[PBE+D3(BJ)] ZrSnTe4 in P2/m: average volume per atom = 30.2 Å3/atom
[SevenNet-0 (machine-learned potential)] Ti2Ni3MnO8 in R-3m, no. 166: average volume per atom = 11.0 Å3/atom
[DFT (PBEsol)] Zr2Hf2Si3GeO16 in P-4m2, no. 115: average volume per atom = 11.0 Å3/atom
[DFT (PBEsol)] Cd in Cmcm: average volume per atom = 21.0 Å3/atom [measured: Cd (P63/mmc): volume 21.59 Å³/atom (diffraction)]
[PBE+D3(BJ)] trigonal Te: average volume per atom = 32.0 Å3/atom [measured: volume 33.94 Å³/atom (diffraction)]
[PET-OMat-S (machine-learned potential)] CrLiSSe in R3m, no. 160: average volume per atom = 17.2 Å3/atom
[DFT (PBE)] Si4GeC3 in P-43m, no. 215: average volume per atom = 13.0 Å3/atom
[DFT (PBEsol)] Cs3KAg4O4 in Imm2: average volume per atom = 25.3 Å3/atom
[DFT-LDA] Fe2CdSb2P6O24 in R-3, no. 148: average volume per atom = 12.2 Å3/atom
[GFN1-xTB (tight binding)] SnCSi6 in Pm: average volume per atom = 19.5 Å3/atom
[DFT (PBE)] GaIn2Sb3 in I-4m2, no. 119: average volume per atom = 34.0 Å3/atom
[DFT (PBE)] Bi2O2Se in I4/mmm: average volume per atom = 19.1 Å3/atom [measured: volume 18.49 Å³/atom (diffraction)]